Computed values

According to DFT (PBEsol), CoCuAuNi2 in P4mm (biaxially strained by +1.6% in the (001) plane) has a lattice parameter a of 2.692 Å, a unit-cell parameter c of 16.59 Å, a ρ_calc of 12.07 g/cc, a mean NN distance of 2.483 Å, a minimum first-shell distance around Au of 2.661 Å and a longest center-to-vertex distance in the Au coordination polyhedron of 2.705 Å.
According to DFT (PBEsol), ScTiCu4 in P4/mmm has a lattice parameter a of 3.189 Å, a unit-cell parameter c of 8.124 Å, a ρ_calc of 6.972 g/cc and a mean NN distance of 2.596 Å.
According to HSE06 hybrid DFT, CaGe2O5 in P-1 has a lattice parameter a of 5.456 Å, a lattice parameter b of 5.521 Å, a unit-cell parameter c of 6.902 Å, a ρ_calc of 4.817 g/cc, a mean NN distance of 1.834 Å and a minimum first-shell distance around O of 1.745 Å. In the lab, it shows c = 6.862 Å (powder X-ray diffraction, on the paper's own axes). In the lab, CaGe2O5 (phase not stated) shows a density of 4.86 g/cm³.
At the DFT (PBEsol) level, manganese aluminum in P4/mmm (uniaxially strained by +3% along [110]) shows a lattice parameter a of 2.771 Å, a unit-cell parameter c of 3.345 Å, a ρ_calc of 5.297 g/cc, a mean NN distance of 2.553 Å, a minimum first-shell distance around Mn of 2.553 Å and a longest center-to-vertex distance in the Mn coordination polyhedron of 2.771 Å. As measured, unstrained MnAl (τ (L1_0), P4/mmm) has a density of 5.2 g/cm³. As measured, unstrained MnAl (τ, tetragonally distorted CsCl type, P4/mmm) has a = 2.77, c = 3.54 Å.
According to r2SCAN meta-GGA, NiTiO3 in R32 (-4.5% biaxial strain in the (0001) plane) (remark: not the ground state) has a lattice parameter a of 4.778 Å, a unit-cell parameter c of 28.82 Å, a ρ_calc of 5.406 g/cc, a mean NN distance of 1.927 Å, a minimum first-shell distance around O of 1.912 Å and a longest center-to-vertex distance in the O coordination polyhedron of 2.091 Å. In experiments on unstrained NiTiO3 (R-3), the density is 5.08 g/cm³.
At the HSE06 hybrid DFT level, CaZn2O3 in Immm (P = 10 GPa) shows a lattice parameter a of 3.069 Å, a lattice parameter b of 4.147 Å, a unit-cell parameter c of 10.21 Å, a ρ_calc of 5.594 g/cc, a mean NN distance of 2.032 Å and a minimum first-shell distance around O of 1.910 Å.
At the r2SCAN meta-GGA level, cadmium cyanamide in R-3m shows a lattice parameter a of 3.556 Å, a unit-cell parameter c of 14.58 Å, a ρ_calc of 4.754 g/cc and a mean NN distance of 1.517 Å. As measured, it has a = 3.532, c = 14.555 Å (diffraction).
At the r2SCAN meta-GGA level, rhombohedral LaNiO3 shows a lattice parameter a of 5.430 Å, a unit-cell parameter c of 13.07 Å, a ρ_calc of 7.331 g/cc and a mean NN distance of 2.033 Å. In the lab, it shows a = 5.453, c = 13.101 Å (trigonal) and a density of 7.212 g/cm³ (perovskite, from unit-cell volume).
According to HSE06 hybrid DFT, Cd3Be5S4Se4 in P3m1 (P = 12 GPa) has a lattice parameter a of 3.559 Å, a unit-cell parameter c of 24.91 Å, a ρ_calc of 5.023 g/cc, a mean NN distance of 2.171 Å, a minimum first-shell distance around Be of 1.993 Å and a longest center-to-vertex distance in the Be coordination polyhedron of 2.171 Å.
According to r2SCAN meta-GGA, CsRbIrCl4Br2 in I-4m2 (biaxially strained by +2.4% in the (001) plane) has a lattice parameter a of 7.622 Å, a unit-cell parameter c of 9.525 Å, a ρ_calc of 4.275 g/cc, a mean NN distance of 2.655 Å, a minimum first-shell distance around Br of 2.465 Å and a longest center-to-vertex distance in the Br coordination polyhedron of 2.465 Å.
At the r2SCAN+rVV10 level, MoSiO2 in P3m1 (P = 2 GPa) shows a lattice parameter a of 2.729 Å, a unit-cell parameter c of 6.976 Å, a ρ_calc of 5.759 g/cc, a mean NN distance of 1.886 Å, a minimum first-shell distance around Si of 1.719 Å and a longest center-to-vertex distance in the Si coordination polyhedron of 1.719 Å.
According to r2SCAN meta-GGA, Ag3Cu5 in P2/m (biaxially strained by -1.5% in the (001) plane) has a lattice parameter a of 5.349 Å, a lattice parameter b of 2.691 Å, a unit-cell parameter c of 7.628 Å, a ρ_calc of 9.702 g/cc, a mean NN distance of 2.622 Å and a minimum first-shell distance around Ag of 2.622 Å.
At the HSE06+D3 level, HfZrSeO5 in Pm shows a lattice parameter a of 4.043 Å, a lattice parameter b of 3.275 Å, a unit-cell parameter c of 8.127 Å, a ρ_calc of 6.640 g/cc, a mean NN distance of 1.910 Å and a conventional unit cell angle β of 94.88 degrees.
At the r2SCAN+D3(BJ) level, C12H11Cl3CoN6 in P-1 (at 2 GPa) shows a lattice parameter a of 6.288 Å, a lattice parameter b of 9.581 Å, a unit-cell parameter c of 11.93 Å, a ρ_calc of 1.948 g/cc, a mean NN distance of 1.246 Å and a minimum first-shell distance around Cl of 2.002 Å. Measurements on C12H11Cl3CoN6 (P-1) find a = 6.717, b = 9.674, c = 12.513 Å (single crystal, 100 K, single-crystal X-ray diffraction, on the paper's own axes).
According to DFT (PBEsol), HfTiCoIn in P4mm has a lattice parameter a of 2.966 Å, a unit-cell parameter c of 7.623 Å, a ρ_calc of 9.911 g/cc, a mean NN distance of 2.673 Å, a minimum first-shell distance around Co of 2.502 Å and a longest center-to-vertex distance in the Co coordination polyhedron of 2.966 Å.
At the r2SCAN meta-GGA level, Mo3RuCN in Imm2 (uniaxially strained by +1% along [100]) shows a lattice parameter a of 4.208 Å, a lattice parameter b of 4.183 Å, a unit-cell parameter c of 8.231 Å, a ρ_calc of 9.511 g/cc, a mean NN distance of 2.097 Å and a minimum first-shell distance around Ru of 2.117 Å.
At the r2SCAN+rVV10 level, Mg2Ge5ZnO8 in P4mm (P = 0.5 GPa) shows a lattice parameter a of 3.727 Å, a unit-cell parameter c of 15.45 Å, a ρ_calc of 4.682 g/cc, a mean NN distance of 2.021 Å, a minimum first-shell distance around O of 1.899 Å and a longest center-to-vertex distance in the O coordination polyhedron of 2.121 Å.
At the r2SCAN+rVV10 level, C5FeS5 in C2/c (at 6 GPa) shows a lattice parameter a of 11.61 Å, a lattice parameter b of 6.833 Å, a unit-cell parameter c of 10.33 Å, a ρ_calc of 2.475 g/cc, a mean NN distance of 1.556 Å and a minimum first-shell distance around Fe of 1.746 Å.
According to DFT (PBEsol), UCoGa in P-62m (biaxially strained by +1.6% in the (0001) plane) has a lattice parameter a of 6.535 Å, a unit-cell parameter c of 3.892 Å, a ρ_calc of 12.69 g/cc, a mean NN distance of 2.591 Å, a minimum first-shell distance around U of 2.755 Å and a longest center-to-vertex distance in the U coordination polyhedron of 3.379 Å. Experiment gives unstrained UCoGa (P-62m) a = 6.693 Å (295 K). Experiment gives unstrained UCoGa (P-62m) a density of 11.96 g/cm³ (300 K).
According to r2SCAN+rVV10, Sn5SiC4 in R3m (P = 2 GPa) has a lattice parameter a of 3.097 Å, a unit-cell parameter c of 60.24 Å, a ρ_calc of 6.666 g/cc, a mean NN distance of 2.197 Å, a minimum first-shell distance around C of 1.502 Å and a longest center-to-vertex distance in the C coordination polyhedron of 1.867 Å.
According to DFT (PBEsol), Li2RaGeSe4 in I-42m has a lattice parameter a of 7.009 Å, a unit-cell parameter c of 8.459 Å, a ρ_calc of 5.022 g/cc and a mean NN distance of 2.557 Å.
At the HSE06+D3 level, CClN in I4mm (P = 4.5 GPa) shows a lattice parameter a of 4.444 Å, a unit-cell parameter c of 5.437 Å, a ρ_calc of 1.901 g/cc, a mean NN distance of 1.300 Å, a minimum first-shell distance around C of 1.154 Å and a longest center-to-vertex distance in the C coordination polyhedron of 1.154 Å.
At the r2SCAN meta-GGA level, Pt2NiAl4 in R-3m shows a lattice parameter a of 4.192 Å, a unit-cell parameter c of 20.38 Å, a ρ_calc of 8.942 g/cc and a mean NN distance of 2.538 Å.
At the DFT (PBEsol) level, MnPt7 in Cmmm shows a lattice parameter a of 5.479 Å, a lattice parameter b of 11.08 Å, a unit-cell parameter c of 3.893 Å, a ρ_calc of 19.96 g/cc, a mean NN distance of 2.715 Å and a minimum first-shell distance around Pt of 2.696 Å.